Calculated properties

At the CHGNet 0.3.0 (machine-learned potential) level, V5MnFe4 (P4/mmm) (+3% biaxial strain in the (001) plane) shows a cell volume per atom of 12.0 Å³/atom.
According to PBEsol, orthorhombic HfV2N2 (Immm) has a cell volume per atom of 11.3 Å³/atom.
At the r2SCAN level, tetragonal Ba3Mg4La (P4/mmm) shows a cell volume per atom of 38.8 Å³/atom.
According to PET-OMat-S+D3(BJ) (machine-learned potential), monoclinic Cd5MgTe5S (Cm) has a cell volume per atom of 26.1 Å³/atom.
According to LDA, orthorhombic RuSb4 (C2221) has a cell volume per atom of 24.5 Å³/atom.
According to PET-OMat-S (machine-learned potential), monoclinic Ag3P11 (Cm) (ε_biax = -4.5% in the (001) plane) has a cell volume per atom of 19.8 Å³/atom. Measurements on unstrained Ag3P11 (Cm) find a volume of 20.31 Å³/atom (diffraction).
At the PET-OMat-S (machine-learned potential) level, Sr2AgAuBi2 (P-4m2) (+2% uniaxial strain along [100]) shows a cell volume per atom of 31.4 Å³/atom.
At the PBEsol level, Ca2Pd6Ga (C2/m) (-1% uniaxial strain along [100]) shows a cell volume per atom of 17.6 Å³/atom.